{"formula": "Cu3Au-type Pt3Sc", "observed": "a = 3.958 Å (diffraction)", "xc": "RPBE", "lattice parameter a [Å]": 4.033}
{"formula": "rock salt Al0.75Sc0.25N with Hf on 8.33% of the cation sites and C on 8.33% of the anion sites", "case": "stress-free, one quasi-random Al32Sc12Hf4C4N44 cell", "xc": "DFT (PBEsol)", "remark": "not checked against measurements", "lattice parameter a [Å]": 4.239}
{"formula": "rutile-structured TiO2 with 1 magnesium substituted for titanium and 1 missing oxygen atom per 8 formula units", "case": "lowest-energy arrangement considered, (101) film with in-plane lattice parameters fixed to those of SnO2, SG P1, axes as in ideal rutile", "xc": "DFT (PBEsol)", "remark": "not checked against measurements; for one orientation of the dopants", "lattice parameter a [Å]": 4.747, "b-axis lattice constant [Å]": 4.770, "lattice parameter c [Å]": 2.954, "V/Z [Å3]": 33.35, "maximum deviation from 90° of the angles between lattice vectors [deg]": 3.6}
{"formula": "perovskite-type SrTiO3/SrHfO3 superlattice with (111) interfaces", "case": "2 and 2 cation planes in turn, stress-free, space group Pc, pseudocubic axes a ≤ b ≤ c", "xc": "r²SCAN+rVV10", "remark": "not checked against measurements", "lattice parameter a [Å]": 3.981, "b-axis lattice constant [Å]": 3.994, "lattice parameter c [Å]": 3.994, "V/Z [Å3]": 63.50, "⟨B–X–B⟩ angle (B = octahedral cation, X = bridging anion) [deg]": 163.8, "maximum deviation from 90° of the angles between lattice vectors [deg]": 0.2}
{"formula": "zb-AlN:Y with Y on 33.3% of cation sites", "case": "zero external stress, random alloy modelled by one Al32Y16N48 SQS", "xc": "DFT (PBEsol)", "remark": "not checked against measurements", "lattice parameter a [Å]": 4.650}
{"formula": "rock salt AlN with Dy on 8.33% of the cation sites", "case": "stress-free, one quasi-random Al44Dy4N48 cell", "xc": "DFT (PBEsol)", "remark": "not checked against measurements", "lattice parameter a [Å]": 4.143}
{"formula": "Lu-substituted Al0.75Sc0.25N in the layered hexagonal phase, kept flat, with Lu at 8.33% cation-site occupancy", "case": "zero external stress, random alloy modelled by one Al32Sc12Lu4N48 SQS", "xc": "DFT (r2SCAN)", "remark": "not checked against measurements", "lattice parameter a [Å]": 3.449, "lattice constant c [Å]": 4.327}
{"formula": "Ba2HfO4 (Ruddlesden-Popper)", "case": "I4/mmm film, (001) orientation, biaxial strain of 0%, a ≤ b along the ideal Ruddlesden-Popper axes", "xc": "r²SCAN+rVV10", "remark": "not checked against measurements", "lattice parameter a [Å]": 4.152, "b-axis lattice constant [Å]": 4.152, "lattice parameter c [Å]": 13.436, "V/Z [Å3]": 115.82, "⟨B–X–B⟩ angle (B = octahedral cation, X = bridging anion) [deg]": 180.0}